DFT results

Compound; Symmetry; System; observed; Theory; Remark; Result
triclinic NbS3; -; zirconium dopant on a niobium site (site 2 of 2), 12.5% Zr; -; rVV10; -; DOS within ~0.4 eV of E_F 0.232 states/eV per atom
triclinic Ti-Ta-Nb compound TiTaNb3; P-1; neutral titanium vacancy, 30-atom cell, from the pure elements; -; PET-OMAD-S (machine-learned potential); -; defect formation enthalpy ΔH_f 2.58 eV
orthorhombic Sc-Mn-Rh compound Sc2MnRh3; Cmmm; -; -; r2SCAN meta-GGA; -; "length of lattice vector a 4.415 angstrom; cell parameter along the b axis 13.29 angstrom; unit-cell edge length c 3.200 angstrom; ρ_calc 8.025 g/cm3; mean distance to the closest neighbouring atom 2.698 angstrom; smallest interatomic separation 2.679 angstrom"
orthorhombic indium selenide In2Se; Cmcm; (001)-oriented surface, 15.0 Å film; -; DFT (PBEsol); -; vacuum work function 4.20 eV
SmOBr; P4/nmm; (100) surface, 7.8 Å film; -; DFT (PBEsol); -; specific surface energy 0.69 J/m²
hexagonal Ta-Ni-Ga compound TaNiGa; P-62m; (10-10)-oriented surface, 16.3 Å film; -; DFT (PBEsol); -; vacuum work function 4.34 eV
monoclinic ordered Sn0.5Si2Ge1.5C; Cm; neutral germanium antisite on the carbon site, 30-atom cell; -; DFT-LDA; -; DOS within ~0.4 eV of E_F 0.143 states/eV per atom
monoclinic ordered CsCuCdSe0.5S1.5; Cm; -; -; DFT (PBEsol); -; "one-third of the trace of the high-frequency dielectric tensor 5.325; long-wavelength index of refraction (isotropic average) 2.308"
rhombohedral calcium copper sulfide CaCu3S3; R-3; -; -; HSE06 hybrid DFT; -; DOS within ~0.4 eV of E_F 0.464 states/eV per atom
trigonal HfZrCN; P3m1; -; -; r2SCAN meta-GGA; -; "length of lattice vector a 3.269 angstrom; unit-cell edge length c 16.01 angstrom"
In3Ga4P5As2; Cm; -; -; HISS; -; "calculated max. energy gap near E_F 1.425 eV; calculated HOMO-LUMO energy gap ΔE_HL 1.425 eV"
monoclinic PtPdTe2Se2; Pc; -; -; SevenNet-0 (machine-learned potential); -; bulk modulus B_0 78 GPa
Li2B2SeS3; C2; -; -; HSE06 hybrid DFT; -; "ΔH_mix relative to LiBSe2 (I-42d) and LiBS2 (I-42d) 3.076 meV per atom; harmonic mean of the directional hole effective masses 0.447 m₀"
Pt2SnBi; Pmmn; -; -; WC; doubtful: it includes the strain energy of another functional's geometry; ΔE_f -0.32 eV atom⁻¹
Cs4RuO4; C2/m; (010) surface, 6.6 Å film; -; r2SCAN meta-GGA; -; E_vac − E_VBM 1.13 eV
hexagonal ordered Ta2Ga0.5Al0.5C; P-6m2; -; -; DFT-LDA; -; DOS within ~0.4 eV of E_F 0.341 states/eV per atom
orthorhombic Mn-Fe compound MnFe7; Cmmm; -; -; r2SCAN meta-GGA; "doubtful; without LO-TO splitting"; maximum zone-center phonon frequency (no LO-TO splitting) 269 cm-1
monoclinic barium indium oxide Ba2In2O5; C2/m; -; -; HSE06 hybrid DFT; -; "ρ_calc 6.263 g/cm3; mean distance to the closest neighbouring atom 2.197 angstrom; length of lattice vector a 11.88 angstrom; cell parameter along the b axis 4.318 angstrom; unit-cell edge length c 6.370 angstrom; ∠(a, c) of the conventional cell 108.5 degrees"
YCuSi; P63/mmc; (11-20) surface, 6.1 Å film; -; DFT (PBEsol); -; specific surface energy 1.87 J/m²
orthorhombic Ti-Ta-Mo-Co compound Ti2TaMoCo8; Pmm2; vanadium dopant on a titanium site (next to 12 Co, 2 Ta and 2 Ti), 1 in 4; -; r²SCAN+rVV10; doubtful; "DOS within ~0.4 eV of E_F 1.025 states/eV per atom; DOS spin polarization near E_F -17.19 %; total spin moment per cell 25.77 μB; maximum site-projected spin moment 1.643 μB"
tetragonal manganese platinum phosphide MnPt5P; P4/mmm; -; ordered moment 3.051 μB (for Mn, 9 K, powder neutron diffraction); vdW-DF2; -; "DOS within ~0.4 eV of E_F 0.447 states/eV per atom; DOS spin polarization near E_F 30.34 %; maximum site-projected spin moment 3.841 μB"
tetragonal ordered Hf0.5Zr0.5NbSn; I4mm; (100)-oriented surface, 8.0 Å film; -; r2SCAN meta-GGA; -; DOS within ~0.2 eV of E_F 1.126 states/eV per atom
orthorhombic In4GeS3; Pmmn; (100)-oriented surface, 5.5 Å film; -; HISS; -; calculated minimum direct band gap 1.279 eV
trigonal lanthanum platinum boride LaPt2B; P3212; -; -; r²SCAN+SOC; -; DOS within ~0.4 eV of E_F 0.293 states/eV per atom
rhombohedral La-Sc compound La2Sc3; R-3m; -; -; r2SCAN meta-GGA; -; DOS within ~0.4 eV of E_F 1.321 states/eV per atom
rhombohedral indium gold antimonide InAu2Sb; R-3m; (11-20)-oriented surface, 10.4 Å film; -; vdW-DF3-opt2; doubtful: the cell's symmetry or starting geometry may have kept it from a lower structure; DOS within ~0.2 eV of E_F 0.544 states/eV per atom
VPt3Se8; P2/m; neutral Pt-on-Se antisite (site 1 of 4), 24-atom cell; -; PBEsol+DMFT; -; "largest long-lived d-shell local moment in the paramagnetic state 2.098 μB; highest instantaneous on-site magnetic moment of the d electrons 2.519 μB"
cubic Fe-Pt compound Fe2Pt; Fd-3m; iridium dopant on a platinum site, 1 in 8; -; rMS-RPBEl; doubtful: it includes the strain energy of another functional's geometry; energy of substitution 0.68 eV
rubidium manganese copper telluride Rb2MnCu2Te4; -; (110) thin film, about 8 Å thick (on the ordered crystal's own axes), with S for the outermost Te; -; HSE06 hybrid DFT; -; net magnetization 0.33 Bohr magnetons per atom
tetragonal nickel chromium telluride NiCr2Te4; I41/amd; -; -; vdW-DF2; -; "DOS within ~0.4 eV of E_F 0.592 states/eV per atom; DOS spin polarization near E_F 19.83 %; maximum site-projected spin moment 3.073 μB"
orthorhombic CaHF; Pmc21; -; -; DD-RSH-CAM; -; calculated electronic band gap 7.34 eV
rhombohedral NaClF2; R-3m; (10-10)-oriented surface, 7.5 Å film; -; HSE06 hybrid DFT; -; calculated electronic band gap 3.69 eV